First-principles data

At the r²SCAN+SOC level, the titanium tantalum vanadium carbide Ti2TaVC2 (#8) shows an enthalpy of formation of -0.65 eV/atom. According to DFT (r2SCAN), the Hf-Ni compound HfNi5 (#65) has a mass per unit volume of 10.98 g/cc, a mean NN distance of 2.490 Å, an a-axis lattice constant of 3.646 Å, a lattice parameter b of 10.71 Å, a c of 3.654 Å and an average distance from the Hf site to its 12 nearest neighbors of 2.596 Å. At the PET-MAD-S 1.6 (machine-learned potential) level, GaAl4AsSb4 (R3m) shows a Voigt–Reuss–Hill shear modulus of 28.90 GPa, a polycrystalline Young's modulus (Hill) of 73.19 GPa, a single-crystal elastic constant C11 of 93.81 GPa, a single-crystal elastic constant C12 of 32.72 GPa, a single-crystal elastic constant C13 of 27.38 GPa and a single-crystal elastic constant C33 of 107.6 GPa. At the DFT (PBEsol) level, cinnabar-type cadmium telluride (#152) (uniaxial [1-100] strain of -0.5%) shows a lowest optical-branch frequency at the BZ center (negative for an imaginary mode) of 15.07 cm^-1. According to rVV10, P2S3 (Pnma) has an atomic volume of 21.2 Å³/atom. As measured, CdSe (F-43m) has a band gap of 1.71 eV (zinc blende). According to GW (G0W0@r²SCAN), cubic cadmium selenide (#216) has a calculated band gap of 1.54 eV. At the hybrid DFT (HSE06) level, CsRb2Br3F6 (#12) shows an atomic volume of 29.3 Å³/atom. According to r²SCAN+D3(BJ), the hafnium niobium nitride HfNb2N (#129) has an enthalpy of formation of -0.93 eV/atom. At the MS-B86bl level, SnS2 (tin disulfide) (#60) shows an atomic volume of 22.9 Å³/atom. According to DFT (PBEsol), Ga2AlBSb4 (#121) has an enthalpy of formation of 0.06 eV/atom. At the GFN1-xTB (tight binding) level, the Pd-Al compound Pd8Al (#139) shows a lowest optical-branch frequency at the BZ center (negative for an imaginary mode) of 93.14 cm^-1. At the mBEEF level, In4GaP4Bi (#44) shows a density of states within about 0.2 eV of the Fermi energy of 0.061 states/eV per atom. According to hybrid DFT (HSE06), CuGePS (R3m) (+3.38% shear strain between [1-100] and [11-20]) has a total energy per atom referenced to zero strain of 3.276 meV atom⁻¹ and a τ_shear of 1.641 GPa. According to AM05, the zirconium tantalum titanium silicide ZrTaTi2Si4 (#6) has a density of states within about 0.2 eV of the Fermi energy of 0.449 states/eV per atom. According to DFT-LDA, ordered Ta1.5Nb0.5W3Co (#71) (remark: doubtful: it includes the strain energy of another functional's geometry) has an enthalpy of formation of 0.08 eV/atom. According to DFT (PBEsol), NbRuPdCu (Pmmm) has an electrical resistivity at 300 K of 14.0 μΩ-cm. According to DFT (PBEsol), Ge4SSe2Te (Cmmm) (remark: without LO-TO splitting) has a highest optical phonon frequency at Γ of 181 cm^-1. As measured, YZn3 (Pnma) has a formation enthalpy of -160 kJ/mol, or -0.41 eV per atom (give or take 0.02, extrapolated from higher temperatures, at 298 K, from the vapour pressure of zinc). At the DFT-LDA level, the Y-Zn compound YZn3 (#221) shows an enthalpy of formation of -0.20 eV/atom. According to MS-PBEl, ordered ZrPtSTe2.5Se0.5 (#8) (remark: doubtful: it includes the strain energy of another functional's geometry) has an enthalpy of formation of -0.66 eV/atom. According to DFT (PBEsol), Be4Te3O (#215) has a Voigt–Reuss–Hill shear modulus of 50.39 GPa, a polycrystalline Young's modulus (Hill) of 124.3 GPa, a single-crystal elastic constant C11 of 126.4 GPa, a single-crystal elastic constant C12 of 53.51 GPa, a single-crystal elastic constant C44 of 62.62 GPa and a ν_VRH of 0.234. According to WC, the V-Cu compound VCu (#221) (at the lattice parameters of VRu) has a calculated band gap of 0.00 eV. At the DFT (PBEsol) level, KAgZn3S3O (#8) (remark: doubtful) shows a hole conductivity effective mass (directional harmonic mean) of 1.026 m₀. According to DFT (PBEsol), SrGaAlTe2S2 (#30) has a static dielectric constant κ of 13.9. According to MACE-MPA-0 (machine-learned potential), the yttrium nickel oxide Y3Ni2O6 (#139) has an atomic volume of 12.5 Å³/atom.